First-principles data

CrBr$_{3}$ (R$\bar{3}$), -0.5% biaxial strain in the (0001) plane
functional: rev-vdW-DF2
lattice parameter a: 6.290 angstrom
lattice constant c: 18.26 angstrom
mass density: 4.644 g/cm3
average nearest-neighbor distance: 2.500 angstrom
minimum first-shell distance around Cr: 2.500 angstrom
largest Cr–ligand distance in the first coordination shell: 2.501 angstrom
experimental value: unstrained CrBr3 (DO5, R-3): a = 6.29, c = 18.3 Å; unstrained CrBr3 (R-3): density 4.63 g/cm³

Ti$_{6}$Fe$_{16}$Ir$_{7}$ (Fm$\bar{3}$m)
functional: DFT-PBE
lattice parameter a: 11.74 angstrom

NbWSSe$_{3}$ (P3m1)
functional: PBE+D3(BJ)
lattice parameter a: 3.309 angstrom
lattice constant c: 12.50 angstrom
mass density: 7.641 g/cm3
average nearest-neighbor distance: 2.521 angstrom

VNbO4 (Imm2)
functional: DFT-PBE
lattice parameter a: 3.999 angstrom
unit-cell parameter b: 6.218 angstrom
lattice constant c: 8.726 angstrom
mass density: 3.181 g/cm3
average nearest-neighbor distance: 1.875 angstrom

InGaAlSb3 (Imm2), +1% uniaxial strain along [001]
functional: DFT-PBEsol
lattice parameter a: 4.420 angstrom
unit-cell parameter b: 4.427 angstrom
lattice constant c: 18.89 angstrom
mass density: 5.184 g/cm3
average nearest-neighbor distance: 2.692 angstrom
minimum first-shell distance around Ga: 2.666 angstrom

ordered ZnS$_{0.75}$Se$_{0.25}$ (P3m1)
functional: DFT-PBE
lattice parameter a: 3.898 angstrom
lattice constant c: 25.51 angstrom
mass density: 4.321 g/cm3
average nearest-neighbor distance: 2.370 angstrom

W$_{2}$MoSi$_{6}$ (C222), -3.6% biaxial strain in the (010) plane
functional: DFT (LDA)
lattice parameter a: 4.397 angstrom
unit-cell parameter b: 8.094 angstrom
lattice constant c: 6.332 angstrom
mass density: 9.316 g/cm3
average nearest-neighbor distance: 2.464 angstrom
minimum first-shell distance around Si: 2.456 angstrom

ordered Mg$_{0.4}$Zn$_{0.6}$O (Imm2), +2% uniaxial strain along [100]
functional: DFT-PBEsol
lattice parameter a: 3.297 angstrom
unit-cell parameter b: 16.15 angstrom
lattice constant c: 4.474 angstrom
mass density: 4.527 g/cm3
average nearest-neighbor distance: 1.974 angstrom
minimum first-shell distance around O: 1.972 angstrom

TaAg$_{3}$ (Pm$\bar{3}$m)
functional: DFT-PBE
lattice parameter a: 4.164 angstrom
mass density: 11.61 g/cm3
average nearest-neighbor distance: 2.944 angstrom
minimum first-shell distance around Ag: 2.944 angstrom
largest Ag–ligand distance in the first coordination shell: 2.944 angstrom

KNaPbN$_{2}$ (P$\bar{4}$m2), +0.75% uniaxial strain along [110]
functional: DFT-PBE
lattice parameter a: 4.115 angstrom
lattice constant c: 6.430 angstrom
mass density: 4.533 g/cm3
average nearest-neighbor distance: 2.469 angstrom
minimum first-shell distance around Pb: 2.358 angstrom
largest Pb–ligand distance in the first coordination shell: 2.358 angstrom

ordered ZnSe$_{0.75}$Te$_{0.25}$ (Cm), +2% uniaxial strain along [010]
functional: DFT-PBE
lattice parameter a: 13.68 angstrom
unit-cell parameter b: 4.225 angstrom
lattice constant c: 7.109 angstrom
mass density: 5.149 g/cm3
average nearest-neighbor distance: 2.504 angstrom
minimum first-shell distance around Te: 2.629 angstrom

TaNO (C2/m), -0.5% uniaxial strain along [010]
functional: DFT-PBEsol
lattice parameter a: 13.09 angstrom
unit-cell parameter b: 3.847 angstrom
lattice constant c: 6.704 angstrom
mass density: 8.714 g/cm3
average nearest-neighbor distance: 1.945 angstrom
minimum first-shell distance around Ta: 1.911 angstrom
experimental value: TaNO (C2/m): a = 12.931, b = 3.874, c = 6.698 Å (powder X-ray diffraction, on the paper's own axes)

ordered Zr$_{0.25}$Ti$_{0.75}$Si$_{0.75}$Ge$_{0.25}$ (Pm), -1.2% biaxial strain in the (001) plane
functional: DFT-r2SCAN
lattice parameter a: 5.052 angstrom
unit-cell parameter b: 3.655 angstrom
lattice constant c: 6.769 angstrom
mass density: 5.205 g/cm3
average nearest-neighbor distance: 2.515 angstrom
minimum first-shell distance around Zr: 2.612 angstrom

In$_{3}$Ga$_{2}$AlN$_{6}$ (Cm)
functional: DFT-PBEsol
lattice parameter a: 12.33 angstrom
unit-cell parameter b: 3.332 angstrom
lattice constant c: 7.966 angstrom
mass density: 6.258 g/cm3
average nearest-neighbor distance: 1.979 angstrom
lattice parameter β (conventional cell): 105.2 deg

ordered MoSe$_{0.5}$Te$_{1.5}$ (P3m1), -1.6% uniaxial strain along [0001]
functional: rev-vdW-DF2
lattice parameter a: 3.480 angstrom
lattice constant c: 13.57 angstrom
mass density: 7.625 g/cm3
average nearest-neighbor distance: 2.670 angstrom
minimum first-shell distance around Se: 2.568 angstrom
largest Se–ligand distance in the first coordination shell: 2.568 angstrom

WMoTe4 (Pmma), +0.5% uniaxial strain along [001]
functional: rVV10
lattice parameter a: 14.22 angstrom
unit-cell parameter b: 3.595 angstrom
lattice constant c: 6.266 angstrom
mass density: 8.193 g/cm3
average nearest-neighbor distance: 2.767 angstrom
minimum first-shell distance around Mo: 2.765 angstrom

Pb$_{2}$GeTe$_{3}$ (P3m1)
functional: DFT-PBEsol
lattice parameter a: 4.407 angstrom
lattice constant c: 22.02 angstrom
mass density: 7.800 g/cm3
average nearest-neighbor distance: 3.074 angstrom

HfTaSi$_{2}$ (R$\bar{3}$m), +2% uniaxial strain along [11-20]
functional: DFT-PBEsol
lattice parameter a: 3.664 angstrom
lattice constant c: 17.93 angstrom
mass density: 9.803 g/cm3
average nearest-neighbor distance: 2.579 angstrom
minimum first-shell distance around Hf: 2.636 angstrom
largest Hf–ligand distance in the first coordination shell: 2.641 angstrom

Eu3GaO (Pm-3m), -1.5% uniaxial strain along [111]
functional: DFT-PBE
lattice parameter a: 4.940 angstrom
mass density: 7.462 g/cm3
average nearest-neighbor distance: 2.670 angstrom
minimum first-shell distance around Eu: 2.470 angstrom
largest Eu–ligand distance in the first coordination shell: 2.470 angstrom
mean strain normal to the load axis: 0.411 %

Ba$_{2}$TiSnO$_{6}$ (P4/mmm), -1.5% biaxial strain in the (001) plane
functional: DFT-PBEsol
lattice parameter a: 4.006 angstrom
lattice constant c: 8.182 angstrom
mass density: 6.793 g/cm3
average nearest-neighbor distance: 2.155 angstrom
minimum first-shell distance around Ti: 1.966 angstrom
largest Ti–ligand distance in the first coordination shell: 2.003 angstrom

In4PAs2Sb (R3m), -0.75% biaxial strain in the (0001) plane
functional: DFT-PBE
lattice parameter a: 4.379 angstrom
lattice constant c: 43.55 angstrom
mass density: 5.247 g/cm3
average nearest-neighbor distance: 2.662 angstrom
minimum first-shell distance around P: 2.575 angstrom
largest P–ligand distance in the first coordination shell: 2.646 angstrom

SnPt$_{2}$S$_{3}$Se$_{3}$ (P3m1), -0.75% uniaxial strain along [11-20]
functional: r2SCAN+D3(BJ)
lattice parameter a: 3.662 angstrom
lattice constant c: 16.54 angstrom
mass density: 7.312 g/cm3
average nearest-neighbor distance: 2.505 angstrom
minimum first-shell distance around Sn: 2.662 angstrom
largest Sn–ligand distance in the first coordination shell: 2.672 angstrom

Li$_{2}$I$_{3}$ (R$\bar{3}$c)
functional: DFT-PBEsol
lattice parameter a: 7.408 angstrom
lattice constant c: 18.15 angstrom
mass density: 4.558 g/cm3
average nearest-neighbor distance: 2.834 angstrom
minimum first-shell distance around Li: 2.834 angstrom
largest Li–ligand distance in the first coordination shell: 3.324 angstrom

Mg2AgCd (Fm-3m), at 4 GPa
functional: DFT-PBEsol
lattice parameter a: 6.589 angstrom
mass density: 6.244 g/cm3
average nearest-neighbor distance: 2.853 angstrom
minimum first-shell distance around Cd: 2.853 angstrom
largest Cd–ligand distance in the first coordination shell: 2.853 angstrom
volumetric strain: -5.457 %